At the revPBE0 level, stannite copper cadmium tin sulfide (external pressure of 6 GPa) shows a computed band gap of 2.05 eV. In the lab, Cu2CdSnS4 (I-42m) at ambient pressure shows a band gap of 1.37 eV.
At the N12-SX level, Ge4 Hf1 Ni4 Ti2 Zr1 (space group Pm, no. 6) ([010]–[001] shear strain: +2.25%) (remark: doubtful: the k-points may have missed a band edge, or a crossing of bands) shows a computed band gap of 0.75 eV.
At the HSE12 level, In1 N1 Sc2 Y1 (space group P4/mmm, no. 123) (under uniaxial strain of +1.5% in the [110] direction, other dimensions fixed) shows a computed band gap of 0.00 eV.
At the DD-r2SCANH level, post-aragonite strontium carbonate (space group Pmmn, no. 59) shows a computed band gap of 8.50 eV.
According to SCAN+rVV10, Ta2Se (space group P4/nmm) (+3% biaxial strain in the (001) plane) has a computed band gap of 0.00 eV. When unstrained Ta2Se (P4/nmm) is measured, the band gap is 0 eV (a metal, no gap).
At the SOGGA11-X level, Cd1 Hg2 Te3 (space group Cmc2₁, no. 36) shows a computed band gap of 1.97 eV.
According to HSE12, B2 Ga1 N3 (space group P3m1, no. 156) has a computed band gap of 4.38 eV.
At the evGW@r2SCAN level, Bi1 Cs1 Li4 Rb1 Sb1 (space group Pmm2, no. 25) shows a computed band gap of 1.63 eV.
At the DD-r2SCANH level, HgMg3Te3Se (space group R3m) shows a computed band gap of 2.37 eV.
According to hybrid DFT (HSE06), K1 Mg4 P3 (space group P4/mmm, no. 123) has a computed band gap of 1.84 eV.
At the PBE0 level, monoclinic RbCN (space group Cc) shows a computed band gap of 7.78 eV.
According to hybrid DFT (HSE06), Au1 Lu1 Pd2 (space group C2/m, no. 12) has a computed band gap of 0.00 eV.
According to AM05, Bi2 Mg1 O6 (space group P4₂/mnm, no. 136) (uniaxial strain ∥ [001]: +2%) has a computed band gap of 0.00 eV. As measured, unstrained Bi2 Mg1 O6 (P42/mnm) has an optical gap of 1.8 eV (diffuse reflectance).
According to M05, As1 P3 (space group R3, no. 146) has a computed band gap of 2.49 eV.
At the DFT (r2SCAN) level, Ru3Al5 (space group Cmm2) shows a computed band gap of 0.00 eV.
According to DD-RSH-CAM, In3GaAlP5 (space group Cm) (at 4 GPa) has a computed band gap of 2.12 eV.
At the HSE12 level, Li2 O4 Rb2 Th1 (space group C2/m, no. 12) shows a computed band gap of 5.48 eV.
At the B3LYP level, Ca1 Na2 S1 Sn1 Te3 (space group Cm, no. 8) (biaxial ε_∥ = +3%, (100) plane) shows a computed band gap of 2.05 eV.
At the HSE12s level, Cu3 Zn1 (space group P6̄m2, no. 187) shows a computed band gap of 0.00 eV.
At the hybrid DFT (HSE06) level, I2 O1 Sr2 (space group Ibam, no. 72) (biaxial ε_∥ = +2%, (100) plane) shows a computed band gap of 4.32 eV.
According to hybrid DFT (HSE06), Li8 Po3 Te1 (space group Pm3̄m, no. 221) has a computed band gap of 2.76 eV.
At the hybrid DFT (HSE06) level, TaIr (space group Pnma) shows a computed band gap of 0.00 eV.
According to vdW-DF3-opt1, In2 Pd1 Zr1 (space group P4/mmm, no. 123) has a computed band gap of 0.00 eV.
At the DSH level, Be1 S1 Se1 Te1 Zn2 (space group Cm, no. 8) shows a computed band gap of 2.80 eV.